First-principles data

| compound | space group | experiment | functional | average volume per atom [A^3/atom] |
|---|---|---|---|---|
| Li2SrSiTe2Se2 | Fmm2, orthorhombic | - | r2SCAN+rVV10 | 26 |
| BaCr2P2 | I4/mmm, tetragonal | - | r²SCAN | 21 |
| Cu7MgGe8O24 | P2/m, monoclinic | - | r²SCAN | 12 |
| CoPt2 | P-3m1, trigonal | - | r²SCAN | 14 |
| CsAlSn4Ge | Fdd2 | - | r²SCAN | 33 |
| ScWC2 | P63/mmc, hexagonal | - | r²SCAN | 11 |
| Ti3Fe4SiTe2 | P3m1, trigonal | - | r2SCAN+rVV10 | 14 |
| antiperovskite Ca3SnO | Pm-3m | volume 22.59 Å³/atom (diffraction) | r²SCAN | 22 |
| InAl3N4 | Pmn21, orthorhombic | - | HSEsol | 11 |
| BeTa2O4 | P63/mmc | - | HSE06 | 10 |
| Sc6Mg2Zn | I4/mmm, tetragonal | - | LDA | 21 |
| BaSc4O6 | Cmcm | - | r²SCAN | 13 |